{"formula": "Te2SeSO8", "sg": "Cm, #8", "xc": "DFT (PBEsol)", "calculated energy band gap [eV]": 2.75}
{"formula": "BaPtHgGa2", "sg": "I-4m2", "xc": "vdW-DF2", "remark": "doubtful: it relaxed to a cell whose proportions differ from the given one's by over 8%", "calculated energy band gap [eV]": 0.00}
{"formula": "low cristobalite (silica)", "case": "[001]–[100] shear strain: +4.5%", "xc": "DFT (PBEsol)", "remark": "doubtful: the cell may not be fully relaxed", "calculated energy band gap [eV]": 5.56, "observed": "unstrained SiO2 (hexagonal, P3121): band gap = 8.9 eV (direct)"}
{"formula": "Sn2C11Si", "sg": "R3m", "xc": "SOGGA", "calculated energy band gap [eV]": 0.00}
{"formula": "CsBi4Te6", "sg": "C2/m", "case": "+2% biaxial strain in the (100) plane", "xc": "r2SCAN meta-GGA", "calculated energy band gap [eV]": 0.66, "observed": "unstrained CsBi4Te6 (C2/m): band gap = 0.08 eV (approximate)"}
{"formula": "Co4P4Se3S", "sg": "R3, #146", "xc": "TM", "calculated energy band gap [eV]": 1.02}
{"formula": "LaMnAl6", "sg": "P4/mmm, #123", "case": "NSP calculation", "xc": "r2SCAN meta-GGA", "calculated energy band gap [eV]": 0.00}
{"formula": "C5H5NSe3", "sg": "P-1, #2", "xc": "HSE06+D3(BJ)", "calculated energy band gap [eV]": 1.39}
{"formula": "Li2MnCl4", "sg": "I-42m", "case": "+0.8% biaxial strain in the (001) plane", "xc": "PBEsol+DMFT", "calculated energy band gap [eV]": 5.91}
{"formula": "MoSn2", "sg": "P6222, #180", "xc": "TM", "calculated energy band gap [eV]": 0.00}
{"formula": "ZnHg3S4", "sg": "R3m", "xc": "GW (G0W0 from HSE06)", "calculated energy band gap [eV]": 0.88}
{"formula": "PbTi2SnO6", "sg": "Amm2, #38", "case": "under uniaxial strain of -1.5% in the [100] direction, other dimensions fixed", "xc": "DFT (PBEsol)", "calculated energy band gap [eV]": 1.14}
{"formula": "Ag2ZnO4", "sg": "Fd-3m", "case": "on the lattice of Cu2ZnO4", "xc": "v2-sregTM", "remark": "doubtful: a missing or small moment may come from starting with too little spin, or none", "calculated energy band gap [eV]": 0.00}
{"formula": "CaC4O4", "sg": "I41/amd", "case": "+1.6% uniaxial strain along [100]", "xc": "RS-DDH", "calculated energy band gap [eV]": 7.07}
{"formula": "InAl3AsSb3", "sg": "P3m1, #156", "xc": "HSE12s", "calculated energy band gap [eV]": 0.94}
{"formula": "RbIF6", "sg": "R-3m, #166", "xc": "HSE06 hybrid DFT", "calculated energy band gap [eV]": 5.11}
{"formula": "AlGa5N5As", "sg": "P3m1", "case": "at 3 GPa", "xc": "HSE06 hybrid DFT", "calculated energy band gap [eV]": 0.00}
{"formula": "MnN2Se2", "sg": "P-3m1", "case": "-3% biaxial strain in the (0001) plane", "xc": "r²SCAN+rVV10", "calculated energy band gap [eV]": 0.00}
{"formula": "CaLaAuGa", "sg": "P-43m", "xc": "DFT (PBEsol)", "calculated energy band gap [eV]": 0.00}
{"formula": "Zr2S", "sg": "P63/mmc, #194", "case": "at a pressure of 7.5 GPa", "xc": "HSE12s", "calculated energy band gap [eV]": 0.00}
{"formula": "Ti5VAlC3", "sg": "R3m, #160", "xc": "DFT (PBEsol)", "calculated energy band gap [eV]": 0.00}
{"formula": "ordered Ga0.5In0.5P", "sg": "P3m1, #156", "xc": "HSE06 hybrid DFT", "calculated energy band gap [eV]": 1.52, "observed": "Ga0.5In0.5P (alloy, F-43m): band gap = 1.9 eV (298 K, direct, random alloy (disordered Ga/In))"}
{"formula": "V4CuNi3", "sg": "Fmm2, #42", "case": "biaxial ε_∥ = +0.75%, (001) plane", "xc": "DFT (PBEsol)", "calculated energy band gap [eV]": 0.00}
{"formula": "GaAlO3", "sg": "Cmc21, #36", "xc": "HSE12", "calculated energy band gap [eV]": 5.49, "observed": "GaAlO3 (alloy, R-3c): band gap = 6.45 eV (film, XPS energy-loss onset)"}